CuCo<sub>3</sub> [#187] (at 20 GPa) was studied in DFT-PBEsol, where its length of lattice vector a equals 2.401 angstrom, its cell parameter along the c axis equals 7.847 angstrom, its ρ<sub>calc</sub> equals 10.18 g/cm^3, its ⟨d<sub>NN</sub>⟩ equals 2.366 angstrom and its mean bond length between the Cu site and its 12 nearest neighbours equals 2.426 angstrom.
Within DFT-r2SCAN, Pb5Ge11 [P3m1] (+3% biaxial strain in the (0001) plane) is found to have a length of lattice vector a of 4.412 angstrom, a cell parameter along the c axis of 28.12 angstrom, a ρ<sub>calc</sub> of 6.429 g/cm^3, a ⟨d<sub>NN</sub>⟩ of 2.620 angstrom, a minimum first-shell distance around Pb of 2.720 angstrom and a maximum distance from Pb to its first-shell neighbors of 2.759 angstrom.
Within DFT (LDA), wurtzite-derived MgGeN<sub>2</sub> (+1% biaxial strain in the (100) plane) is found to have a length of lattice vector a of 5.416 angstrom, a length of lattice vector b of 6.628 angstrom, a cell parameter along the c axis of 5.185 angstrom, a ρ<sub>calc</sub> of 4.460 g/cm^3, a ⟨d<sub>NN</sub>⟩ of 1.906 angstrom and a minimum first-shell distance around N of 1.848 angstrom. As measured, MgGeN2 (wurtzite-derived orthorhombic, Pna21) has a = 5.494, b = 6.611, c = 5.166 Å (powder, on the paper's own axes). As measured, unstrained MgGeN2 (Pna21) has a density of 4.41 g/cm³ (X-ray density, X-ray powder diffraction).
ordered Al<sub>0.75</sub>Ga<sub>0.25</sub>Bi [#215] was studied in DFT-PBEsol, where its length of lattice vector a equals 6.351 angstrom, its ρ<sub>calc</sub> equals 6.396 g/cm^3 and its ⟨d<sub>NN</sub>⟩ equals 2.749 angstrom.
A sheet of ordered GeS<sub>0.25</sub>Se<sub>0.25</sub>Te<sub>0.5</sub> was studied in rev-vdW-DF2, where its length of lattice vector a equals 4.032 angstrom, its ⟨d<sub>NN</sub>⟩ equals 2.578 angstrom and its thickness excluding van der Waals radii equals 8.398 angstrom.
AuAlCl<sub>4</sub> [#12] was studied in PBE+D3(BJ), where its length of lattice vector a equals 11.63 angstrom, its length of lattice vector b equals 3.451 angstrom, its cell parameter along the c axis equals 7.058 angstrom, its ρ<sub>calc</sub> equals 4.378 g/cm^3, its ⟨d<sub>NN</sub>⟩ equals 2.393 angstrom and its angle β between the conventional lattice vectors a and c equals 101.8 deg.
ordered Si<sub>1.5</sub>Ge<sub>0.5</sub>C [#20] was studied in DFT-PBE, where its length of lattice vector a equals 4.828 angstrom, its length of lattice vector b equals 14.14 angstrom, its cell parameter along the c axis equals 4.789 angstrom, its ρ<sub>calc</sub> equals 3.675 g/cm^3 and its ⟨d<sub>NN</sub>⟩ equals 2.008 angstrom.
Within DFT-PBEsol, ordered Na<sub>0.25</sub>Li<sub>0.75</sub>H<sub>2</sub>N [#5] is found to have a length of lattice vector a of 7.320 angstrom, a length of lattice vector b of 10.43 angstrom, a cell parameter along the c axis of 4.888 angstrom, a ρ<sub>calc</sub> of 1.268 g/cm^3, a ⟨d<sub>NN</sub>⟩ of 1.310 angstrom and an angle β between the conventional lattice vectors a and c of 130.8 deg.
Within DFT-PBEsol, WMoN2 [Pmm2] is found to have a length of lattice vector a of 2.843 angstrom, a length of lattice vector b of 2.852 angstrom, a cell parameter along the c axis of 4.935 angstrom, a ρ<sub>calc</sub> of 12.78 g/cm^3 and a ⟨d<sub>NN</sub>⟩ of 2.159 angstrom.
In2GaP3 [Imm2] (-0.75% uniaxial strain along [100]) was studied in DFT (LDA), where its length of lattice vector a equals 3.981 angstrom, its length of lattice vector b equals 12.06 angstrom, its cell parameter along the c axis equals 5.721 angstrom, its ρ<sub>calc</sub> equals 4.744 g/cm^3, its ⟨d<sub>NN</sub>⟩ equals 2.399 angstrom and its minimum first-shell distance around P equals 2.336 angstrom.
PtTe [#166] (-2% biaxial strain in the (0001) plane) was studied in PBE+D3(BJ), where its length of lattice vector a equals 3.886 angstrom, its cell parameter along the c axis equals 20.20 angstrom, its ρ<sub>calc</sub> equals 12.17 g/cm^3, its ⟨d<sub>NN</sub>⟩ equals 2.590 angstrom, its minimum first-shell distance around Te equals 2.590 angstrom and its maximum distance from Te to its first-shell neighbors equals 2.590 angstrom. When unstrained PtTe (ZrCl-type rhombohedral, R-3m) is measured, a = 3.961, c = 19.815 Å (200 K, hexagonal setting, single crystal x-ray diffraction).
Within DFT-PBEsol, CSi<sub>5</sub> [#44] (at 2 GPa) is found to have a length of lattice vector a of 3.512 angstrom, a length of lattice vector b of 10.76 angstrom, a cell parameter along the c axis of 5.061 angstrom, a ρ<sub>calc</sub> of 2.646 g/cm^3 and a ⟨d<sub>NN</sub>⟩ of 2.048 angstrom.
Within DFT-PBEsol, PbZrO<sub>3</sub> [#38] (-3% biaxial strain in the (100) plane) is found to have a length of lattice vector a of 4.202 angstrom, a length of lattice vector b of 5.685 angstrom, a cell parameter along the c axis of 5.817 angstrom, a ρ<sub>calc</sub> of 8.279 g/cm^3, a ⟨d<sub>NN</sub>⟩ of 2.085 angstrom and a minimum first-shell distance around Pb of 2.365 angstrom. Experiment gives PbZrO3 (Amm2) a = 4.134, b = 5.89, c = 5.897 Å (diffraction, on the paper's own axes). Experiment gives unstrained PbZrO3 (Pbam) a density of 8.3 g/cm³.
Within DFT-PBE, alpha-Fe is found to have a length of lattice vector a of 2.831 angstrom, a ρ<sub>calc</sub> of 8.175 g/cm^3, a ⟨d<sub>NN</sub>⟩ of 2.452 angstrom, a minimum first-shell distance around Fe of 2.452 angstrom and a maximum distance from Fe to its first-shell neighbors of 2.452 angstrom. Experiment gives it a = 2.866 Å (bcc, 293 K, high-purity iron) and a density of 7.9 g/cm³ (99.95% pure).
HfTaNbN<sub>3</sub> [#44] (+1.2% uniaxial strain along [001]) was studied in DFT-PBE, where its length of lattice vector a equals 3.115 angstrom, its length of lattice vector b equals 4.423 angstrom, its cell parameter along the c axis equals 9.755 angstrom, its ρ<sub>calc</sub> equals 12.21 g/cm^3, its ⟨d<sub>NN</sub>⟩ equals 2.197 angstrom and its minimum first-shell distance around N equals 2.173 angstrom.
In2GaAlO6 [Cm] was studied in DFT-PBEsol, where its length of lattice vector a equals 12.13 angstrom, its length of lattice vector b equals 3.127 angstrom, its cell parameter along the c axis equals 6.399 angstrom, its ρ<sub>calc</sub> equals 6.018 g/cm^3, its ⟨d<sub>NN</sub>⟩ equals 1.936 angstrom and its angle β between the conventional lattice vectors a and c equals 106.2 deg.
Ni<sub>2</sub>H [#166] (+1% uniaxial strain along [0001]) was studied in DFT-PBE, where its length of lattice vector a equals 2.554 angstrom, its cell parameter along the c axis equals 12.69 angstrom, its ρ<sub>calc</sub> equals 8.226 g/cm^3, its ⟨d<sub>NN</sub>⟩ equals 1.835 angstrom, its minimum first-shell distance around H equals 1.835 angstrom and its maximum distance from H to its first-shell neighbors equals 1.835 angstrom.
Within DFT-PBE, ordered Mg<sub>0.5</sub>Cd<sub>0.25</sub>Hg<sub>0.25</sub>Te [#8] (+2% biaxial strain in the (010) plane) is found to have a length of lattice vector a of 15.73 angstrom, a length of lattice vector b of 4.586 angstrom, a cell parameter along the c axis of 8.181 angstrom, a ρ<sub>calc</sub> of 4.986 g/cm^3, a ⟨d<sub>NN</sub>⟩ of 2.850 angstrom and a minimum first-shell distance around Hg of 2.888 angstrom.
Within DFT-r2SCAN, Ni<sub>2</sub>Al [#164] (+3% uniaxial strain along [11-20]) is found to have a length of lattice vector a of 3.943 angstrom, a cell parameter along the c axis of 4.907 angstrom, a ρ<sub>calc</sub> of 7.090 g/cm^3, a ⟨d<sub>NN</sub>⟩ of 2.402 angstrom, a minimum first-shell distance around Ni of 2.377 angstrom and a maximum distance from Ni to its first-shell neighbors of 3.009 angstrom.
6H-SiC (-0.8% biaxial strain in the (0001) plane) was studied in DFT-PBE, where its length of lattice vector a equals 3.075 angstrom, its cell parameter along the c axis equals 15.23 angstrom, its ρ<sub>calc</sub> equals 3.202 g/cm^3, its ⟨d<sub>NN</sub>⟩ equals 1.887 angstrom, its minimum first-shell distance around C equals 1.886 angstrom and its maximum distance from C to its first-shell neighbors equals 1.905 angstrom. In the lab, unstrained SiC (6H, P63mc) shows a density of 3.217 g/cm³ (X-ray). In the lab, unstrained SiC (hexagonal, P63mc) shows a = 3.081, c = 15.117 Å (300 K).
Within DFT-PBE, simple cubic Si (at 2.5 GPa) is found to have a length of lattice vector a of 2.510 angstrom, a ρ<sub>calc</sub> of 2.949 g/cm^3, a ⟨d<sub>NN</sub>⟩ of 2.510 angstrom, a minimum first-shell distance around Si of 2.510 angstrom, a maximum distance from Si to its first-shell neighbors of 2.510 angstrom and a ΔV/V<sub>0</sub> of -2.273 %. Measurements on Si (α) at ambient pressure find a density of 2.33 g/cm³ (298 K).
Within rev-vdW-DF2, CdSiAsCl [P3m1] (at 2 GPa) is found to have a length of lattice vector a of 4.092 angstrom, a cell parameter along the c axis of 13.46 angstrom, a ρ<sub>calc</sub> of 4.271 g/cm^3, a ⟨d<sub>NN</sub>⟩ of 2.504 angstrom, a minimum first-shell distance around Cl of 2.369 angstrom and a maximum distance from Cl to its first-shell neighbors of 2.748 angstrom.
CuNi<sub>3</sub>In<sub>2</sub> [#187] (-1% biaxial strain in the (0001) plane) was studied in DFT-PBEsol, where its length of lattice vector a equals 5.035 angstrom, its cell parameter along the c axis equals 4.149 angstrom, its ρ<sub>calc</sub> equals 8.556 g/cm^3, its ⟨d<sub>NN</sub>⟩ equals 2.476 angstrom, its minimum first-shell distance around In equals 2.518 angstrom and its maximum distance from In to its first-shell neighbors equals 2.565 angstrom.
Within DFT (LDA), ferroelectric LiNbO3 [R3c] (+3% biaxial strain in the (0001) plane) is found to have a length of lattice vector a of 5.224 angstrom, a cell parameter along the c axis of 13.45 angstrom, a ρ<sub>calc</sub> of 4.634 g/cm^3, a ⟨d<sub>NN</sub>⟩ of 1.933 angstrom, a minimum first-shell distance around Li of 2.099 angstrom and a maximum distance from Li to its first-shell neighbors of 2.246 angstrom. As measured, unstrained LiNbO3 (trigonal 3m, R3c) has a density of 4.64 g/cm³ (single crystal). As measured, unstrained LiNbO3 (trigonal, R3c) has a = 5.148 Å (single crystal).
Within DFT-PBE, Pt<sub>2</sub>Si<sub>3</sub> [#194] (+1% uniaxial strain along [1-100]) is found to have a length of lattice vector a of 3.961 angstrom, a cell parameter along the c axis of 12.08 angstrom, a ρ<sub>calc</sub> of 9.684 g/cm^3, a ⟨d<sub>NN</sub>⟩ of 2.477 angstrom, a minimum first-shell distance around Pt of 2.434 angstrom and a maximum distance from Pt to its first-shell neighbors of 2.731 angstrom. When Pt2Si3 (P63/mmc) is measured, a = 3.841, c = 11.924 Å (film, X-ray diffraction).
GeSiO4 [P63] was studied in DFT-PBEsol, where its length of lattice vector a equals 5.087 angstrom, its ρ<sub>calc</sub> equals 2.743 g/cm^3 and its ⟨d<sub>NN</sub>⟩ equals 1.638 angstrom.
Hg6ZnSeTe6 [R3m] (-1% uniaxial strain along [0001]) was studied in DFT-PBEsol, where its length of lattice vector a equals 4.541 angstrom, its cell parameter along the c axis equals 76.94 angstrom, its ρ<sub>calc</sub> equals 7.664 g/cm^3, its ⟨d<sub>NN</sub>⟩ equals 2.752 angstrom, its minimum first-shell distance around Zn equals 2.622 angstrom and its maximum distance from Zn to its first-shell neighbors equals 2.669 angstrom.
TiSi [#65] (-1% biaxial strain in the (001) plane) was studied in DFT-PBE, where its length of lattice vector a equals 3.618 angstrom, its length of lattice vector b equals 4.145 angstrom, its cell parameter along the c axis equals 3.842 angstrom, its ρ<sub>calc</sub> equals 4.378 g/cm^3, its ⟨d<sub>NN</sub>⟩ equals 2.639 angstrom and its minimum first-shell distance around Ti equals 2.639 angstrom. Measurements on unstrained TiSi (Pnma) find a density of 4.21 g/cm³ (X-ray).
Mg<sub>2</sub>Zn<sub>3</sub>CdO<sub>6</sub> [#8] (+3% uniaxial strain along [010]) was studied in DFT-PBEsol, where its length of lattice vector a equals 11.92 angstrom, its length of lattice vector b equals 3.401 angstrom, its cell parameter along the c axis equals 7.721 angstrom, its ρ<sub>calc</sub> equals 4.974 g/cm^3, its ⟨d<sub>NN</sub>⟩ equals 1.992 angstrom and its minimum first-shell distance around Cd equals 2.160 angstrom.
ordered Ta<sub>5</sub>Ge<sub>2.5</sub>Si<sub>0.5</sub> [#42] (+2.4% biaxial strain in the (001) plane) was studied in DFT-PBEsol, where its length of lattice vector a equals 9.540 angstrom, its length of lattice vector b equals 12.22 angstrom, its cell parameter along the c axis equals 9.150 angstrom, its ρ<sub>calc</sub> equals 13.70 g/cm^3, its ⟨d<sub>NN</sub>⟩ equals 2.616 angstrom and its minimum first-shell distance around Ge equals 2.484 angstrom.
Within PBE+D3(BJ), MoPtS4 [P-3m1] is found to have a length of lattice vector a of 3.238 angstrom, a cell parameter along the c axis of 23.14 angstrom, a ρ<sub>calc</sub> of 6.627 g/cm^3, a ⟨d<sub>NN</sub>⟩ of 2.420 angstrom, a minimum first-shell distance around Pt of 2.402 angstrom and a maximum distance from Pt to its first-shell neighbors of 2.454 angstrom.
tetragonal spinel ZnMn<sub>2</sub>O<sub>4</sub> (+2.4% uniaxial strain along [001]) was studied in DFT-PBEsol (remark: not the ground state), where its length of lattice vector a equals 5.657 angstrom, its cell parameter along the c axis equals 9.515 angstrom, its ρ<sub>calc</sub> equals 5.218 g/cm^3, its ⟨d<sub>NN</sub>⟩ equals 1.923 angstrom, its minimum first-shell distance around O equals 1.914 angstrom and its maximum distance from O to its first-shell neighbors equals 1.978 angstrom. In the lab, unstrained ZnMn2O4 (hetaerolite, tetragonal, I41/amd) shows a density of 5.18 g/cm³ (specific gravity of mineral). In the lab, unstrained ZnMn2O4 (tetragonal distorted spinel, I41/amd) shows a = 5.72, c = 9.225 Å.